1. CaSn2ZnO4 in P4mm, 2 GPa: PBE+D3(BJ) average volume per atom 14.6 Å^3/atom
2. MoRe3S4Te4 in R3m, -1.5% (0001) biaxial strain: DFT-PBE average volume per atom 21.8 Å^3/atom
3. ordered Sn0.3125Ge0.6875 in P3m1, 3 GPa: DFT-r2SCAN average volume per atom 25.4 Å^3/atom
4. LaAgOSe in I41md, at 4 GPa: DFT-PBEsol average volume per atom 18.6 Å^3/atom
5. CdSeO4 in Cmcm: SevenNet-l3i5 (machine-learned potential) average volume per atom 15.3 Å^3/atom
6. ordered Cd0.5Zn0.5Te in Pmn21: MACE-MPA-0 (machine-learned potential) average volume per atom 33.2 Å^3/atom
7. MoReS2Se2 in Cm: PBE+D3(BJ) average volume per atom 18.3 Å^3/atom
8. ScAlO3 in R3c, [11-20] axis strained uniaxially by +3.6%: DFT-PBE average volume per atom 10.2 Å^3/atom [experiment: unstrained ScAlO3 (Pnma): volume 9.30 Å³/atom (diffraction)]
9. Cd3HgSTe3 in Ima2: revPBE+D3 average volume per atom 31.8 Å^3/atom
10. Zn2Al2O5 in P63/mmc, -3% biaxial strain in the (10-10) plane: rigid-ion Morse (force field) average volume per atom 9.9 Å^3/atom
11. ordered Si0.5Sn0.5 in Pmma, -1.5% (001) biaxial strain: DFT-PBE average volume per atom 27.2 Å^3/atom
12. MgCdGa4O8 in F-43m, [110] axis strained uniaxially by +2%: GFN1-xTB (tight binding) average volume per atom 11.6 Å^3/atom
13. KLaTi2O6 in Amm2: DFT-PBEsol average volume per atom 11.8 Å^3/atom
14. TiMo3Co8 in P-4m2: DFT-PBEsol average volume per atom 11.6 Å^3/atom
15. Sc3Ga5BAl3N12 in P31m, -1% (10-10) biaxial strain: DFT-r2SCAN average volume per atom 11.2 Å^3/atom
16. Ti2W5 in Fmmm, [100] axis strained uniaxially by -1%: EAM (force field) average volume per atom 16.3 Å^3/atom